First-principles data

| formula | symmetry | system | functional | remark | net magnetic moment [μB/atom] | experiment |
|---|---|---|---|---|---|---|
| monoclinic NiPSe₃ (nickel phosphorus triselenide) | C2/m, No. 12 | +1.2% (001) biaxial strain | r2SCAN meta-GGA | not the ground state | 0.40 | - |
| cubic Cu₃Ni | Fm3̄m, No. 225 | fixed Cu₃Al cell | OFR2 | - | 0.00 | - |
| hexagonal PtNi₅ | P6̄m2, No. 187 | fixed CoNi₅ cell | OFR2 | - | 0.58 | - |
| tetragonal EuAg₃Ga | I4mm, No. 107 | - | PBEsol+SOC | - | 1.41 | - |
| orthorhombic Ti₂Rh₂CoNi₃ | Fmmm, No. 69 | - | DFT (PBEsol) | - | 0.19 | - |
| tetragonal Au₂MnGeS₄ | I4̄, No. 82 | - | PBEsol+SOC | - | 0.00 | - |
| triclinic MnV₂S₄ | P1̄, No. 2 | - | HSE12 | not the ground state | 0.00 | - |
| rhombohedral NiPtF₆ | R3̄, No. 148 | -0.75% (101̄0) biaxial strain | HSE06 hybrid DFT | - | 0.25 | unstrained NiPtF6 (LiSbF6 type, R-3): saturation moment per atom 0.136 μB (4.2 K, magnetization vs 1/H) |
| Mn2AlB2 MAB phase | Cmmm | +1% biaxial strain in the (001) plane | BEEF-vdW | - | 0.16 | - |
| cubic Mn₃CdN | Pm3̄m, No. 221 | fixed Mn₃ZnN cell | HSE06 hybrid DFT | - | 2.22 | - |
| MnIn | P6/mmm | - | DFT-LDA | - | 0.00 | - |
| cubic CrRh₃ | Pm3̄m, No. 221 | - | rSCAN | - | 0.45 | - |
| rhombohedral Mn₂GaB₆ | R3̄m, No. 166 | fixed Al₂GaB₆ cell | r2SCAN meta-GGA | - | 0.79 | - |
| trigonal WRe₂S₅Te | P3m1, No. 156 | - | rVV10 | doubtful | 0.04 | - |
| triclinic CoSnCl₄F₂ | P1̄, No. 2 | - | HSE06 hybrid DFT | - | 0.38 | - |
| rhombohedral YCrO₃ (yttrium orthochromite) | R3̄c, No. 167 | fixed LaCrO₃ cell | rVV10+U | - | 0.60 | - |
| L10 NiFe | P4/mmm, No. 123 | [001], [100] shear strain component = +2.4% | HSE06 hybrid DFT | doubtful: it relaxed to a cell whose proportions differ from the given one's by over 8% | 2.06 | unstrained Fe0.5Ni0.5 (alloy, Fm-3m): saturation moment per atom 1.69 μB (experimental value quoted from Swartzendruber et al.) |
| tetragonal Sr₂MnO₂Cl₂ | I4/mmm, No. 139 | +1.6% [001] uniaxial strain | MS1 | - | 0.71 | - |
| CoB2O4 | C2/c | - | DFT (PBEsol) | not the ground state | 0.43 | - |
| hexagonal Zr₃CoNi₂Zn₃ | P6̄2m, No. 189 | - | BEEF-vdW | - | 0.05 | - |
| orthorhombic EuMnSbF | Pmmn, No. 59 | under 4.5 GPa pressure | DFT (PBEsol) | - | 0.00 | - |
| orthorhombic FeCoGe₄ | Cmmm, No. 65 | - | HSE06 hybrid DFT | - | 0.28 | - |
| trigonal Ce₂O₂S | P3̄m1, No. 164 | fixed Sm₂O₂S cell | HSE06 hybrid DFT | - | 0.40 | - |
| cubic CrMn₂Ni | Fm3̄m, No. 225 | (001) biaxial strain, ε_∥ = +3.6%, ε_⊥ = 0 | DFT (PBEsol) | doubtful | 1.08 | - |